LDA predicts that Hf2ZrN (Cmmm) has a DOS near E_F (about ±0.2 eV) of 0.447 states/eV per atom and a mean Fermi speed of 4.104 10⁵ m/s.

LDA predicts that ordered Cd0.125Zn0.875S0.75Se0.25 (P3m1) has a CBM effective mass of 0.14 m_e.

r2SCAN+D3(BJ) gives C16H12N8O2 (P-1) an average volume per atom of 9.5 Å³/atom.

HSE06 gives Fe4Ge (I4/m) (spins up-up-down) a calculated energy gap of 0.00 eV.

PBEsol predicts that AgGa6Sn (P4/mmm) has an average volume per atom of 18.7 Å³/atom.

AM05 predicts that ScNi6Bi (P4/mmm) has a DOS near E_F (about ±0.2 eV) of 0.579 states/eV per atom.

r2SCAN+SOC gives Sc8ZrN6 (R-3) (at 3 GPa) a DOS near E_F (about ±0.4 eV) of 0.352 states/eV per atom.

PBEsol+DMFT gives Nb2MnAu9 (P4/mmm) a long-time d-shell moment in the paramagnet (maximum over sites) of 3.827 Bohr magnetons and a max. instantaneous d moment of 3.889 Bohr magnetons.

r2SCAN predicts that LiFeBr2I2 (C2) (+1.5% biaxial strain in the (001) plane, other dimensions held) has a magnetic moment of 0.00 μB/atom.

HSE06 gives BiInF6 (R-3) (remark: doubtful: it relaxed to a cell whose proportions differ from the given one's by over 8%) a calculated energy gap of 5.46 eV.

HSE06 gives Zn2Ge3O8 (C2/m) an average volume per atom of 10.4 Å³/atom. Experimentally, Zn2Ge3O8 (P4332) has a volume of 10.65 Å³/atom (diffraction).

OFR2 predicts that MgVO3 (Cmcm) (-1% biaxial strain in the (010) plane) has a power reflection coefficient at 589 nm of 13.62 %, a refractive index at 589 nm of 2.029, an absorption index k at 589 nm of 0.469, a refractive index at 193 nm of 2.168 and an absorption index k at 193 nm of 1.016.